Computed values

HSE06 run on cubic Fe3Zn (Fm-3m) (remark: doubtful: it includes the strain energy of another functional's geometry) finished: ΔE_f = 0.12 eV/atom
r2SCAN run on orthorhombic BaSrCuP2 (Cmc2_1), +1% biaxial strain in the (001) plane finished: density of states N(E) averaged over approximately E_F ± 0.2 eV = 0.584 states/eV per atom, elastic strain energy = 1.183 meV per atom, mean in-plane stress σ_∥ (positive = tensile) = 0.734 GPa
r2SCAN run on HfCrNb2C4 (C2/m), no spin finished: density of states N(E) averaged over approximately E_F ± 0.4 eV = 0.551 states/eV per atom
rev-vdW-DF2 run on monoclinic VPtSe3Te (Cm), +1% biaxial strain in the (100) plane finished: largest atomic spin magnetic moment = 1.043 μB, elastic strain energy = 1.132 meV per atom, mean in-plane stress σ_∥ (positive = tensile) = 0.936 GPa
LDA run on trigonal Sr3Ta2TiO9 (P-3m1), -2.4% uniaxial strain along [11-20], other dimensions held finished: density of states N(E) averaged over approximately E_F ± 0.4 eV = 0.199 states/eV per atom, elastic strain energy = 7.919 meV per atom, stress along the uniaxial loading direction (positive for tension) = -8.941 GPa
MACE-MPA-0+D3(BJ) (machine-learned potential) run on monoclinic S2As2O9 (P2_1/c) finished: mean atomic volume = 14.6 Å^3/atom; vs measured: volume 14.13 Å³/atom (diffraction)
PET-OMat-S (machine-learned potential) run on L12 TaRh3 (Pm-3m) finished: mean atomic volume = 14.7 Å^3/atom; vs measured: volume 14.38 Å³/atom (diffraction)
WC run on NaCl-type tin selenide, +2.25% biaxial strain in the (111) plane finished: mean atomic volume = 26.7 Å^3/atom; vs measured: unstrained SnSe (Fm-3m): volume 27.27 Å³/atom (diffraction)
r2SCAN run on Ta10Nb3 (P-1) finished: a-axis lattice constant = 5.480 angstrom, b = 5.495 angstrom, c-axis length = 8.085 angstrom, crystal density = 14.75 g cm⁻³, ⟨d_NN⟩ = 2.841 angstrom, shortest bond length from Nb to its first coordination sphere = 2.820 angstrom
PET-OMat-S (machine-learned potential) run on rhombohedral Sc4Ir3 (R-3m), +0.5% uniaxial strain along [11-20] finished: elastic strain energy = 0.173 meV per atom, stress along the uniaxial loading direction (positive for tension) = 0.567 GPa
PBEsol run on hexagonal Zr2Te (P6_3/mmc) finished: mean atomic volume = 23.6 Å^3/atom
TASK run on rhombohedral BiY2FeO6 (R3) (remark: not the ground state) finished: largest atomic spin magnetic moment = 4.205 μB